Simulation summary

ZrAuCu4 [F-43m] / r²SCAN / a-axis lattice constant: 6.919 Å
Sc3Ir2Sn(110) surface [P4/mmm], t_film = 8.8 Å / r²SCAN / electronic density of states near the Fermi level (within about 0.2 eV): 0.613 states/eV per atom
TaMoSe4 [Pmma] / rVV10 / electronic density of states near the Fermi level (within about 0.4 eV): 0.585 states/eV per atom
SrV2O5 [P21/m], neutral O vacancy (next to 1 V), 32-atom cell / r2SCAN+D3(BJ)-ATM / cell spin magnetic moment: 2 μ_B / maximum local spin moment: 1.856 μ_B
BaPd2InGe [P4/nmm] / PBEsol+DMFT / theoretical energy band gap: 0.0 eV
double perovskite Sc2MnNiO6 / HSE (remark: not the ground state) / maximum local spin moment: 2.764 μ_B
CrIr(100) surface [Pmma], t_film = 10.4 Å / rMS-RPBEl / electronic density of states near the Fermi level (within about 0.2 eV): 1.013 states/eV per atom
NiAgCu2Al6(11-20) surface [P3m1], t_film = 8.3 Å / r²SCAN / mean distance to the closest neighbouring atom: 2.446 Å / slab thickness d between the centres of the outermost atoms: 6.504 Å / minimum nearest-neighbour distance: 2.321 Å
Mg3Y4Bi [R-3m], (11-20) surface, 8.0 Å film / GGA-PBEsol / E_vac − EF: 3.6 eV
NiBi4(100) surface [P4/nbm], t_film = 9.7 Å / PET-OMat-S (machine-learned potential) / surface energy σ: 0.4 J/m²
Cs2ZrCl4Br2 [C2/m], neutral Cs vacancy, 36-atom cell, from the pure elements / PET-OMat-S+D3(BJ) (machine-learned potential) / formation energy E_f: 4.4 eV
SrMgCu2Si2 [P-3m1], neutral H_i, 24 atoms per supercell, pure elements as reference / WC (remark: doubtful: it includes the strain energy of another functional's geometry) / formation energy E_f: -0.5 eV
In3PAs2 [Imm2] / HSE / theoretical direct band gap: 0.687 eV [measured: In3PAs2 (alloy, F-43m): band gap 0.7 eV (0 K, transmission edge and photoluminescence)]
MoPt9In2 [P4/mmm], Cu_Pt (site 3 of 4), sublattice concentration 1/18 / OFR2 / electronic density of states near the Fermi level (within about 0.4 eV): 0.592 states/eV per atom
Cd3Se2Te [Imm2] / PET-OMat-S (machine-learned potential) / V/N: 32 A^3/atom
YBiO2I2 [P4mm], free-standing 2D crystal, layer count 2 / MACE-MPA-0+D3(BJ) (machine-learned potential) / energy of cleavage: 0.3 J/m²
wurtz-stannite Cu2CdSiS4, Fe_Cu, sublattice concentration 1/8 / LDA / cell spin magnetic moment: 3.074 μ_B / maximum local spin moment: 2.491 μ_B
ordered MgSn0.5Si0.5As2 [I-4], Ca_Mg (site 2 of 2), sublattice concentration 1/10 / PET-MAD-S 1.6+D3(BJ) (machine-learned potential) / substitution energy: -0.6 eV
NaAg3HfS4 [P-43m] / r²SCAN / a-axis lattice constant: 6.108 Å
chalcopyrite magnesium germanium phosphide, Ni_Ge, sublattice concentration 1/8 / PBEsol+SOC (remark: doubtful) / cell spin magnetic moment: 0.166 μ_B / maximum local spin moment: 0.052 μ_B / highest atom-resolved orbital moment mL in absolute value: 0.003 μ_B
VSiSb [P4/nmm], Zr_V, sublattice concentration 1/8 / optB86b-vdW (remark: doubtful: it includes the strain energy of another functional's geometry) / substitution energy: -0.4 eV
IrRh6Pd [P4/mmm], Cu_Pd, sublattice concentration 1/4 / HSE / electronic density of states near the Fermi level (within about 0.4 eV): 0.859 states/eV per atom
ZrMo3S6Te2 [P3m1], neutral v_Mo (site 3 of 3), periodic cell with 36 atoms / vdW-DF-cx / electronic density of states near the Fermi level (within about 0.4 eV): 0.384 states/eV per atom
NaMg2AlSe4(100) surface [I-42m], t_film = 15.7 Å / SOGGA / ionization potential: 5.5 eV